Cu3Au-type CrPt₃, +3% biaxial strain parallel to (110), zero out-of-plane strain by WC => density of states within about 0.2 eV of the Fermi level 1.312 states/eV per atom, mean Fermi velocity 3.021 10⁵ m/s, spin polarisation near the Fermi level 56.19 %, largest spin moment on one atom 2.790 μB [measured: unstrained CrPt3 (Pm-3m): ordered moment 2.88 μB (for Cr, polarized neutron diffraction)]
V₂MoNi intermetallic [#123], under 3 GPa by DFT-r2SCAN => density of states within about 0.2 eV of the Fermi level 1.221 states/eV per atom
ordered Mg₀.₂₅Hg₀.₂₅Zn₀.₅O [#121] by MACE-MPA-0 (machine-learned potential) => volume 13.6 Å³ per atom
ordered BaSe₀.₄S₀.₄Te₀.₂ [#71] by GAM => volume 38.3 Å³ per atom
Sr2AgSn [P21/m] by DFT-r2SCAN => density of states within about 0.2 eV of the Fermi level 0.601 states/eV per atom, shear modulus (Hill average) 17.60 GPa, Young's modulus (Hill average) 44.52 GPa, Poisson's ratio (Hill average) 0.265, longitudinal speed of sound in a polycrystal 3.330 km/s, transverse speed of sound in a polycrystal 1.884 km/s
TiSi (titanium monosilicide) [#65] by DFT (LDA) => density of states within about 0.2 eV of the Fermi level 0.522 states/eV per atom, mean Fermi velocity 4.474 10⁵ m/s
ordered Mg₀.₃₇₅Cd₀.₂₅Zn₀.₃₇₅O [#8], under 3 GPa by WC => volume 12.7 Å³ per atom
Sr3Ge2O7 [I4/mmm], +1.5% uniaxial strain along [110] by TPSS => computed band gap 1.73 eV
ZrPdAl intermetallic [#74] by PET-MAD-S 1.6 (machine-learned potential) => shear modulus (Hill average) 84.06 GPa, Young's modulus (Hill average) 210.0 GPa, Poisson's ratio (Hill average) 0.249, longitudinal speed of sound in a polycrystal 5.852 km/s, transverse speed of sound in a polycrystal 3.382 km/s, elastic Debye temperature 435.4 K
Zr₄O₂SbS [#187] by SevenNet-l3i5 (machine-learned potential) (remark: doubtful: it relaxed to a cell whose proportions differ from the given one's by over 8%) => bulk modulus 166 GPa
B2 RuGa by TM => volume 13.5 Å³ per atom [measured: volume 13.64 Å³/atom (diffraction)]
ordered Hf₀.₂₅Zr₀.₇₅SSe [#156] by rev-vdW-DF2 => formation energy -1.54 eV per atom
Au3Sn [Pmmn] by DFT-r2SCAN => formation energy -0.01 eV per atom
CdZn3Te4 [P-4m2] by DFT-PBEsol => density 5.808 g/cm³, mean distance to the nearest neighbour 2.651 Å, lattice constant a 4.355 Å, lattice constant c 12.35 Å, mean distance from the Te site to its 4 nearest neighbours 2.670 Å
MnAu₄In₃ intermetallic [#139] by MACE-MPA-0 (machine-learned potential) => bulk modulus 80 GPa
SiSSe [#14] by HSE06+D3 => computed band gap 3.89 eV